DFT results

1. LaMnSi2 (Cmcm): HSE12s magnetization M 1.03 Bohr magnetons per atom; vs measured: saturation moment per atom = 0.45 μB (powder, 4.2 K, magnetisation extrapolated to infinite field)